DFT results

Nb3Au (Pm-3n) / PBE0 / volume per atom 18 Å3/atom; vs experiment: volume = 17.56 Å³/atom (diffraction)